[r²SCAN (VASP)] Al (space group Fm-3m), Si on Al's site at the intrinsic stacking fault on (111): Q_Bader(Si), site nearest the fault plane = -1.5 e, minimum Si–Al separation for the site nearest the fault plane = 2.800 Å, Si off-site displacement (site nearest the fault plane) = 0.02 Å, Bader charge of Si far from the fault = -1.6 e, d_min(Si–Al) far from the fault = 2.808 Å, off-site shift Δr(Si) at a site remote from the fault = 0.00 Å
[DFT (PBEsol)] AuBiCa (space group F4̄3m, No. 216), cell and coordinates from the r²SCAN meta-GGA (remark: without dispersion, so weakly bound layers or chains may lie too far apart): product of bulk resistivity and electron mean free path, ρ₀λ, for constant mean free path = 65.5 ×10⁻¹⁶ Ω m²
[DD-r²SCAN] wurtzite GaN, defect pair of a manganese-on-gallium substitution and a gallium vacancy, total spin moment of 5 μB in the 0 charge state and 4 μB in the -1 charge state (remark: the spin is unsure; the carrier changes its orbital on the way; from an extrapolated curve; such barriers missed their lab check, and real ones can be far lower): classical electron capture barrier at charge 0 from the configuration coordinate diagram = 0.73 eV
[optB88-vdW//rev-vdW-DF2] IrF3 (space group R-3c) (remark: not checked against measurements): E_form = -1.45 eV per atom [experimental value: formation enthalpy -1013 kJ/mol for Ir2F6 (0 K)]
[harmonic transition-state theory on r²SCAN+rVV10//rev-vdW-DF2] the reaction cyclo[C(CH2CH3)CH2CH2CH2CH]* → cyclo[C(CH2CH3)CH2CH2CHCH]* + H* on Si-terminated NiSi2(111) (remark: the same calculation in rev-vdW-DF2 missed its lab check on barriers): log10(k1/s⁻¹), forward step, T = 200 °C = 5.0, log10(k1/s⁻¹), forward step, T = 300 °C = 6.6, log10(k1/s⁻¹), forward step, T = 400 °C = 7.7, 300 °C reverse rate constant per site at unit coverages, log10(k/s⁻¹) = 4.1, log10 of the fraction of gas-phase collisions with the surface that lead to reaction at 300 °C = -1.8
[harmonic transition-state theory on optB88-vdW//rev-vdW-DF2] the reaction Me-amd* + HCOOH* → HMe-amd* + HCOO* on Ir(111), HMe-amd: N,N'-dimethylacetamidine, Me-amd: N,N'-dimethylacetamidinate (remark: the same calculation in rev-vdW-DF2 missed its lab check on barriers): log10 of the forward reaction rate per site in s⁻¹ at unit coverages and 200 °C = 8.9, log10 of the forward reaction rate per site in s⁻¹ at unit coverages and 300 °C = 9.4, log10 of the forward reaction rate per site in s⁻¹ at unit coverages and 400 °C = 9.8, 300 °C reverse rate constant per site at unit coverages, log10(k/s⁻¹) = 8.4
[r²SCAN-D4/SMD//B3LYP-D4 with no outer waters and a literature proton hydration energy] aqueous equilibrium [TiO(OH)4]²⁻ + Cl⁻ + H⁺ ⇌ [TiO2Cl(OH)]²⁻ + 2 H2O (remark: not checked against measurements, and ωB97M-V/SMD's mean absolute error on binding constants is 8.1 log units): logarithm of the equilibrium constant (log_10 K) at 25 °C = 10.6
[r²SCAN on HSE06 geometries] ordered Hf₀.₅Zr₀.₅O₂ (space group Pc, No. 7), iron-on-hafnium substitution, polar orthorhombic phase, Hf and Zr in alternate (001) planes, charge +2, spin 2, about C1 symmetry, nucleus: O with 1 Fe at 1.85 Å, 2 Zr at 2.19 to 2.65 Å and 1 Hf at 2.35 Å, 1.85 Å from the atom with the most spin (remark: a lower, rearranged state exists; the ground state is unsure): nuclear quadrupole coupling constant of ¹⁷O = -5.82 MHz, net unpaired spin inside the atomic Voronoi polyhedron = 0.076 electrons
[DFT (r2SCAN)] amorphous In-Zn-O with In:Zn = 5:1, O atom (bonded to 3 In and 1 Zn; 2.91 Å from the defect) at an O vacancy (charge 0; the missing O was bonded to 3 In and 1 Zn; nearest metals In at 1.8 Å, Zn at 2.4 Å, In at 2.6 Å, In at 2.7 Å and In at 3.0 Å) (remark: such values missed their lab check; a learned potential made the glass; it may ionize in a larger cell): ¹⁷O C_Q = 1.30 MHz, η (EFG) = 0.53
[transition-state theory on rev-vdW-DF2//r²SCAN+rVV10] clean (111) surface of platinum, bis(ethylbenzene)molybdenum adsorbed, simulation cell cross-section 1.07 nm² (remark: this method missed its lab check on desorption; a structure isn't fully relaxed; crowded by its periodic images; its electronic state is in doubt; the adsorbed molecule has a nearly broken bond): Arrhenius parameter Ea of molecular desorption at 250 °C = 2.90 eV, log10 of the molecular desorption rate constant in s⁻¹ at 150 °C = -13.8, log10 of the molecular desorption rate constant in s⁻¹ at 250 °C = -7.2, log10 of the molecular desorption rate constant in s⁻¹ at 350 °C = -2.7, log10 of the molecular desorption rate constant in s⁻¹ at 450 °C = 0.5
[ωB97M-V//r²SCAN+rVV10] gaseous In(CH3)3 (remark: only r2SCAN+rVV10 has a lab check's verdict): dimerization energy per dimer, negative if bound = -0.40 eV
[RPBE//rev-vdW-DF2] the reaction BHN(C(CH3)(NCH(CH3)2))(CH(CH3)2)* → BN(C(CH3)(NCH(CH3)2))(CH(CH3)2)* + H* on Cu(111) (remark: not checked against measurements): reaction energy with each species adsorbed separately = -0.07 eV
[rev-vdW-DF2] a bilayer of H-WSTe (S-W-Te from the bottom) on MoSe2 in AbA AcA stacking, sites lettered from the bottom, anions in capitals, strained to a common lattice (remark: not checked against measurements; sensitive to the choice of valence shells): energy difference ΔE with respect to the AbA BaB stacking order = 74.29 meV per unit cell, d_int (distance between the layers' facing atomic planes) = 3.657 Å
[DFT (r2SCAN)] amorphous InGaZnO₄ with a low mass density of 5.53 g cm⁻³, nearest metal to an H on metal at interstitial H (charge -1) (remark: such values missed their lab check; a learned potential made the glass; most sites include a lasting rearrangement of the glass; most sites probably have a lower form): absolute ⁷¹Ga C_Q (mean of 7 sites where that metal is Ga) = 21.1 MHz, min abs(C_Q) of ⁷¹Ga for 7 sites with Ga as that atom = 7.6 MHz, ⁷¹Ga nuclear quadrupole coupling constant C_Q (largest absolute value, 7 sites with Ga in that position) = 34.0 MHz, 1σ scatter in the magnitude of C_Q(⁷¹Ga) over 7 sites occupied by Ga = 9.2 MHz, size of the quadrupole coupling C_Q of ⁷¹Ga (mean over the 3 sites where it's bonded to 3 O and 1 H) = 29.3 MHz, size of the quadrupole coupling C_Q of ⁷¹Ga (mean over the 4 sites where it's bonded to 4 O and 1 H) = 14.9 MHz
[DFT (r2SCAN)] Ge-I, defect pair of substitutional arsenic and substitutional arsenic, at the measured lattice, charge 0, atom: Ge with 3 Ge at 2.44 to 2.46 Å and 1 As at 2.47 Å, 2.5 Å from the defect: ground-state Bader charge of Ge = 0.10 e, Bader charge difference Δq of Ge (defective minus pristine crystal) = 0.10 e
[ωB97M-V//ωB97X-D3(BJ)] gas-phase dissociative ionization e⁻ + AlMe(OMe)2 → AlMe(OMe) + OCH3⁺ (rearranged) + 2 e⁻ (remark: not checked against measurements): thermochemical threshold at 0 K = 12.13 eV
[ωB97M(2)//PBE0-D3(BJ)] gas-phase reaction AlCl2(OEt) → AlCl(OEt) + Cl (remark: not checked against measurements): reaction enthalpy for bond cleavage at 298 K = 485.6 kJ/mol
[HSE06-D3(BJ)//r²SCAN+rVV10] H-covered GaN(0001), with one Si atom in the nearest like top site that isn't bonded to the site, reaction H* + H* → H2(g) (recombinative desorption) at two neighbouring top atoms (Ga-H and Ga-H), three out of four top-layer atoms carry H, 1.05 nm² simulation cell (remark: r2SCAN+rVV10 missed its lab check on barriers; its electronic state is in doubt): energetic span δE, max(Ej − Ei) with state j after state i, desorption included = 2.39 eV
[DFT-LDA] Pca2₁ HfO₂ with 3.12% Sr on cation sites, compensated by vacancies on 1.56% of O sites, ε = -2% (biaxial), (001) film, Hf₃₁SrO₆₃ SQS supercell, uniform P reversal along the tetragonal-mediated path (remark: not checked against measurements; the tetragonal structure is distorted): polarization switching barrier = 68.7 meV per formula unit, end-point energy difference of the switching path (final minus initial) at fixed dopant arrangement = 35.1 meV per formula unit, Ps along c (ΔP/2) = 56.6 μC cm⁻²
[r²SCAN + T-matrix and Boltzmann transport] wurtzite AlN (space group P6₃mc, No. 186), rhenium-on-aluminum substitution, charge state +2, 2 unpaired electrons, free-carrier scattering neglected, defect concentration 1 × 10²⁰ cm⁻³, directionally averaged (remark: this method missed its lab check on dopants that give free carriers; the defect's scattering is probably a little low; leaves out scattering by the defect's spin or reorientation): κ_lat at 300 K with the defect modeled as a pure force-constant perturbation = 208 W m⁻¹ K⁻¹
[ωB97M-V/SMD//B3LYP-D4 with no outer waters] aqueous conversion of [Zr(H3SiO4)(OH)3(H2O)2] (distorted octahedral, singlet, ligand bound by 1 O, protonated at O ×3) to [Zr(H3SiO4)(OH)3(H2O)] (trigonal bipyramidal, singlet, ligand bound by 1 O, protonated at O ×3), balanced by liquid water; ligand, in any protonation state: silicate (remark: not checked against measurements): ΔG°(25 °C) = 11.6 kJ/mol
[r²SCAN ΔSCF on r²SCAN+rVV10 geometries] distorted cubic TaN(100) without adsorbates, C atom (in C3H5O2; bonded to 2 O and C) of reacted EtCOOH (split into C3H5O2 (on Ta) and H (on Ta)), surface concentration Γ = 0.65 nm⁻² (remark: not checked against measurements; the thin slab distorts; the surface is metastable, as it has a lower form; the slab is probably too thin, so it may be 0.4 eV off; other products may be lower): C 1s binding energy plus adsorbate-free surface work function, minus the 1s binding energy of C bonded to 2 O and C in gaseous propionic acid = -4.06 eV, initial-state part of the C 1s shift (relative to C bonded to 2 O and C in gaseous EtCOOH, after adding the adsorbate-free surface's work function) = 0.32 eV, final-state (screening) part of the C 1s shift (relative to C bonded to 2 O and C in gaseous EtCOOH, after adding the adsorbate-free surface's work function) = -4.38 eV
[RPBE] Li adatom on the mixed Al–Li termination of L1_2-type Al₃Li(111), most stable rearrangement of the surface atoms found with 1×1 periodicity (remark: the same calculation in r2SCAN missed its lab check on pure metals' adatoms; this form of the face wouldn't be stable in equilibrium): activation energy for migration along [101̄] = 0.29 eV, E_f + Em, diffusion ∥ [101̄], stoichiometric, 300 °C = 0.48 eV, hopping barrier across [101̄] = 0.29 eV, total activation energy of diffusion (E_form + E_mig), direction perpendicular to [101̄], stoichiometric crystal at 300 °C = 0.48 eV
[r²SCAN+rVV10] one Hf atom on free-standing graphene with a four-atom hole (one C and its three neighbours) whose 6 rim atoms each carry one H, where it lands: Bader effective charge of Hf, positive for electron loss = 1.44 e, m_Hirshfeld(Hf) = 1.31 Bohr magnetons, net spin moment = 2 Bohr magnetons, minimum Hf–H distance = 2.22 Å, minimum Hf–C distance = 2.24 Å